Compound & Symmetry & Case & observed & Theory & Calculated E_gap [eV] \\
\hline
tetragonal CoNi₅ & P4/mmm & (001)-plane biaxial strain: +1.5%, cell clamped out of plane & - & HSE03 & 0.0 \\
hexagonal Au₂Pb₃ & P6₃/mmc & -0.5% biaxial strain parallel to (0001) & - & DFT (r2SCAN) & 0.0 \\
B2 FeAl & - & uniaxially strained by +2% along [110], zero transverse strain & unstrained FeAl (Pm-3m): band gap 0 eV (metallic, no gap) & HISS & 0.0 \\
tetragonal WTiO₄ & I4₁md & (001)-plane biaxial strain: +2.4%, cell clamped out of plane & - & PBEsol+DMFT & 0.0 \\
monoclinic RbUO₃Cl & P2₁/m & - & - & HSE12 & 4.4 \\
hexagonal LuF₃ & P6₃/mmc & - & - & WC & 7.3 \\
monoclinic ScSb₃Se₄TeS & Pm & - & - & TASK & 0.9 \\
orthorhombic Bi₂Te₃ & Fdd2 & - & Bi2Te3 (rhombohedral tetradymite, R-3m): band gap 0.15 eV (spectroscopy) & HSE12 & 0.7 \\
tetragonal Sc₄Pt₃Zn & P4/mmm & - & - & SG4 & 0.0 \\
anticotunnite Li₂O & - & - & Li2O (Fm-3m): optical gap 6.6 eV (optical absorption) & mTASK & 10.0 \\
orthorhombic CS₂ & Pbcn & - & - & GW (G₀W₀@HSE06) & 6.3 \\
monoclinic YScN₂ & C2/m & ε_[010] = -4.5%, uniaxial & - & hybrid DFT (HSE06) & 0.8 \\
C4H6O2S2 & P-1 & - & - & r²SCAN+D3(BJ) & 2.7 \\
CsScMnI6 & P312 & +3% biaxial strain in the (0001) plane, other dimensions held & - & PBEsol+DMFT & 2.2 \\
W3MoSe4Te4 & Pm & +3% biaxial strain in the (001) plane & - & rev-vdW-DF2 & 0.0 \\
RbSmO2 & R-3m & +1.5% uniaxial strain along [0001] & - & hybrid DFT (HSE06) & 0.0 \\